rhombohedral PbGe2C (R3m) by MACE-MPA-0 (machine-learned potential) → average volume per atom 21.1 Å³ per atom
CsPbF3 (R3c) by vdW-DF-cx → average volume per atom 22.2 Å³ per atom [experiment: volume 21.84 Å³/atom (diffraction)]
GaN by PET-MAD-S 1.6+D3(BJ) (machine-learned potential) → average volume per atom 11.3 Å³ per atom [experiment: volume 11.52 Å³/atom (diffraction)]
hexagonal TiTaN2 (P-6m2), at a pressure of 2 GPa by DFT (LDA) → average volume per atom 9.7 Å³ per atom
high cristobalite (SiO2), +2% isotropic strain within the (110) plane by DFT-PBE → average volume per atom 17.7 Å³ per atom [experiment: unstrained SiO2 (Fd-3m): volume 15.04 Å³/atom (diffraction)]
hcp Zr, under uniaxial strain of +2% in the [11-20] direction by PET-OMat-S (machine-learned potential) → average volume per atom 23.5 Å³ per atom [experiment: unstrained Zr (P63/mmc): volume 23.28 Å³/atom (diffraction)]
La2BiSb3 (Aem2), -2% biaxial strain in the (001) plane by DFT-PBEsol → average volume per atom 29.1 Å³ per atom
monoclinic LiAg2 (P2/m), under uniaxial strain of +0.5% in the [010] direction by DFT (LDA) → average volume per atom 15.0 Å³ per atom
TiAl2 (I4/mmm) by DFT-PBE → average volume per atom 16.3 Å³ per atom [experiment: TiAl2 (Cmmm): volume 16.09 Å³/atom (diffraction)]
tetragonal HfZrSiGeO8 (I-4m2), under uniaxial strain of +3% in the [110] direction by PET-OMat-S (machine-learned potential) → average volume per atom 11.6 Å³ per atom
orthorhombic TiPtSi2 (Pmn2_1), -3% isotropic strain within the (100) plane by DFT-PBE → average volume per atom 14.2 Å³ per atom
InScN2 (P3m1) by SCAN → average volume per atom 14.8 Å³ per atom
CoAgMgSb (Pmn21) by DFT-PBE → average volume per atom 17.5 Å³ per atom
tetragonal Ge2HfNbO6 (I4mm), at a pressure of 6 GPa by DFT-PBEsol → average volume per atom 12.7 Å³ per atom
monoclinic ordered Ge0.125Si0.875 (Pm) by DFT-PBE → average volume per atom 20.9 Å³ per atom
monoclinic ordered Hf0.4Ti0.6N (C2/m), under uniaxial strain of +2.25% in the [001] direction by DFT-r2SCAN → average volume per atom 10.6 Å³ per atom
rhombohedral FeNiHf2O6 (R3), +3% isotropic strain within the (0001) plane by SevenNet-0 (machine-learned potential) → average volume per atom 12.2 Å³ per atom
NaCl by RPBE → average volume per atom 25.1 Å³ per atom [experiment: volume 22.19 Å³/atom (diffraction)]
BaBiO2Br (I4mm), +1% uniaxial strain along [110] by PBEsol+D3(BJ) → average volume per atom 21.4 Å³ per atom
trigonal ordered Ge0.25Si0.75C (P3m1) by PET-OMat-S (machine-learned potential) → average volume per atom 10.9 Å³ per atom
tetragonal SrAlS2F (P4/mmm) by PET-MAD-S 1.6 (machine-learned potential) → average volume per atom 17.7 Å³ per atom
In7N5As2 (R3m) by PET-OMAD-S (machine-learned potential) → average volume per atom 18.5 Å³ per atom
orthorhombic HfGeTi2O8 (Pmm2) by MACE-MPA-0+D3(BJ) (machine-learned potential) → average volume per atom 11.6 Å³ per atom
NaCrSe2 (R-3m) by DFT (LDA) → average volume per atom 19.6 Å³ per atom [experiment: volume 20.34 Å³/atom (4 K, diffraction)]